With r2SCAN, we obtain for LiO [P-6m2] (+4.5% shear strain between [0001] and [11-20]) a theoretical VBM–CBM gap of 2.3 eV. In experiments on unstrained LiO (P63/mmc), the optical gap is 3.0 eV (powder, 295 K, UV/Vis diffuse reflectance).
With rVV10, we obtain for Sr2Mg2PdPtSi4 [C222] a theoretical VBM–CBM gap of 0.0 eV.
Calculations on SiSbSe3 [R-3] with rVV10 yield a theoretical VBM–CBM gap of 0.2 eV.
With r2SCAN+SOC, we obtain for Y4AsP2Se [P2/m] (+1.5% biaxial strain in the (001) plane) a theoretical VBM–CBM gap of 0.0 eV.
Calculations on InAl2PAs2 [Imm2] (at 2 GPa) with LDA yield a theoretical VBM–CBM gap of 1.4 eV.
With rVV10, we obtain for HfZrS2Te2 [Cm] a theoretical VBM–CBM gap of 0.0 eV.
Calculations on NiPtSn2 [P-3m1] (keeping the NiPtBi2 lattice) with WC yield a theoretical VBM–CBM gap of 0.0 eV.
Calculations on Sn3SeS2 [C2/m] with HSE06 yield a theoretical VBM–CBM gap of 0.0 eV.
With HSE06, we obtain for ZrPbO4 [Cmmm] (on the lattice of ZrSnO4) a theoretical VBM–CBM gap of 3.1 eV.
With MN12-SX, we obtain for ZnWN2 [P6_3/mmc] (-2.25% (10-10) biaxial strain, out-of-plane dimension fixed) a theoretical VBM–CBM gap of 1.2 eV.
Calculations on MgZn3SeTe3 [R3m] with HSEsol yield a theoretical VBM–CBM gap of 2.2 eV.
Calculations on ZrSe2I2 [C2/m] ((001) in-plane biaxial strain of +2%) with HSE06+D3(BJ) yield a theoretical VBM–CBM gap of 1.8 eV.
Calculations on B2AsN [P-4m2] with HSE06 yield a theoretical VBM–CBM gap of 0.9 eV.
With HISS, we obtain for Ga4Al3N7 [R3m] a theoretical VBM–CBM gap of 4.6 eV.
Calculations on Au5InGe [P4/mmm] with WC yield a theoretical VBM–CBM gap of 0.0 eV.
With HSE06, we obtain for Li2AgAuTiS4 [I222] a theoretical VBM–CBM gap of 2.1 eV.